Calculated properties

With DFT-PBE, we obtain for trigonal Al3PAsSb (P3m1) (remark: doubtful: it includes the strain energy of another functional's geometry) a formation energy of -0.37 eV/atom.

Calculations on MnSnN2 (P3m1) (+1.5% biaxial strain in the (0001) plane) with rev-vdW-DF2 yield an out-of-plane strain normal to (0001) of -0.483 %.

Calculations on rhombohedral YTaAg2Cu8 intermetallic (R3m) with DFT-PBE yield a formation energy of -0.07 eV/atom.

Calculations on rhombohedral ZnAl intermetallic (R-3m) (in the CdAl lattice) with DFT-PBE yield a density of electronic states g(E) within roughly 0.2 eV on either side of the Fermi level of 0.413 states/eV per atom and a Fermi velocity averaged over the Fermi surface of 12.53 10⁵ m/s.

Calculations on MgCdTe2 (P4/mmm) (-0.5% uniaxial strain along [001]) with DFT (LDA) (remark: without LO-TO splitting) yield an ω_max(Γ) of 172 cm^-1.

Calculations on trigonal indium scandium oxide InScO3 (P3m1) with PBE0 yield a calculated VBM–CBM gap of 4.36 eV.

With PET-MAD-S 1.6 (machine-learned potential), we obtain for orthorhombic LaAlRu intermetallic (Imma) a cell volume per atom of 20.2 Å³ per atom.

Calculations on Sr2CaTa3O9 (P4/mmm) with DFT-PBEsol (remark: doubtful) yield a density of electronic states g(E) within roughly 0.4 eV on either side of the Fermi level of 0.220 states/eV per atom.

With DFT-PBE, we obtain for tetragonal molybdenum tungsten oxide MoWO6 (P4mm) a calculated VBM–CBM gap of 0.18 eV.

Calculations on tetragonal magnesium manganese telluride MgMnTe2 (P-4m2) with r2SCAN+rVV10 yield a cell volume per atom of 32.1 Å³ per atom.

With mBJ, we obtain for tetragonal Y3Si6N11 (P4bm) (uniaxially strained by +2% along [001], zero transverse strain) a directionally averaged hole effective mass (harmonic mean) of 1.711 m_0.

With DFT-r2SCAN, we obtain for hexagonal LaGe2 (lanthanum digermanide) (P6/mmm) a cell volume per atom of 24.2 Å³ per atom.

With WC, we obtain for rutile titanium dioxide (P4_2/mnm) ((001) biaxial strain, ε = +0.75%) a cell volume per atom of 10.4 Å³ per atom. Experiment gives unstrained TiO2 (P42/mnm) a volume of 10.39 Å³/atom (300 K, diffraction).

Calculations on HfVS4 (P-6m2) with DFT (LDA) yield a calculated VBM–CBM gap of 0.00 eV.

Calculations on hexagonal close-packed lutetium (at a pressure of 6 GPa) with RPBE yield a density of electronic states g(E) within roughly 0.2 eV on either side of the Fermi level of 1.623 states/eV per atom.

Calculations on orthorhombic BiScO3 (bismuth scandate) (Pnma) with DFT-PBEsol yield a longest Sc–neighbour distance in the first coordination sphere of 2.121 Å.

With DFT-PBEsol, we obtain for ScInN2 (R-3m) a softest optical mode frequency at q = 0 (negative if unstable) of 133.3 cm^-1 and a ⟨ε∞⟩ of 9.093.

Calculations on wurtzite aluminum antimonide with DFT-PBE yield an empirical Vickers hardness estimate of 4.300 GPa, a transverse sound velocity vt of the polycrystalline aggregate of 2.632 km s⁻¹ and a ΘD (elastic) of 280.2 K. Measurements on AlSb (F-43m) find a Knoop hardness of 4 GPa, a transverse speed of sound of 2.84 km/s and a Debye temperature of 292 K (referred to 0 K).

Calculations on trigonal GaAlBN3 (P3m1) (at a pressure of 4 GPa) with DFT-r2SCAN yield a calculated minimum direct band gap of 3.872 eV.

With SevenNet-l3i5 (machine-learned potential), we obtain for Pb2TeSeO6 (Pm) (-2% uniaxial strain along [010]) a cell volume per atom of 17.4 Å³ per atom.

With DFT-PBEsol, we obtain for trigonal Cd4S2SeTe (P3m1) (P3m1-ordered, unlike-pair fraction 10%) a theoretical density of 5.419 g/cm3, a mean nearest-neighbour (NN) spacing of 2.586 Å, an a of 4.269 Å and a c of 27.98 Å.

Calculations on cubic niobium carbide with rSCAN yield a density of electronic states g(E) within roughly 0.2 eV on either side of the Fermi level of 0.351 states/eV per atom and a Fermi velocity averaged over the Fermi surface of 8.480 10⁵ m/s.

Calculations on cubic FePt (iron platinum) (Pm-3m) with DFT-PBEsol (remark: not the ground state) yield a cell volume per atom of 13.8 Å³ per atom. Experimentally, FePt (P4/mmm) has a volume of 13.70 Å³/atom (diffraction).

Calculations on an ultrathin sheet of Ti2SSe3 with DFT-PBEsol yield a work function of 5.47 eV.

Calculations on D022 tantalum trialuminide (I4/mmm) (uniaxial strain ε = +1% along [001]) with PET-OMat-S (machine-learned potential) yield a cell volume per atom of 16.1 Å³ per atom. Measurements on unstrained TaAl3 (I4/mmm) find a volume of 15.75 Å³/atom (293 K, diffraction).

Calculations on cubic Ni3Zn intermetallic (Pm-3m) with DFT-PBEsol yield a theoretical density of 9.172 g/cm3, a mean nearest-neighbour (NN) spacing of 2.491 Å, an a of 3.523 Å and a mean distance d_avg of the 12 nearest atoms from the Ni site of 2.491 Å.

Calculations on trigonal Cd3S2Se (P3m1) with DFT (LDA) yield a cell volume per atom of 24.7 Å³ per atom.

Calculations on hexagonal indium gallium aluminum oxide In2GaAlO6 (P-6m2) (at a pressure of 4 GPa) with HSE06@PBE yield a calculated minimum direct band gap of 4.227 eV.

With DFT-PBEsol, we obtain for In4GaAlAs6 (Cm) a mean distance d_avg of the 4 nearest atoms from the As site of 2.578 Å.

Calculations on trigonal B3PAsSb (P3m1) with DFT-PBEsol yield an electron band mass of 0.32 m_0.

With DFT-PBE, we obtain for Cd3HgS4 (Pm) a theoretical density of 5.249 g/cm3, a mean nearest-neighbour (NN) spacing of 2.572 Å, an a of 6.860 Å, a b lattice parameter of 4.214 Å, a c of 7.289 Å and a β (conventional cell) of 90.00 degrees.

Calculations on hexagonal yttrium cobalt germanide YCo6Ge6 (P6/mmm) with PET-OMat-S (machine-learned potential) yield a bulk modulus of 157 GPa.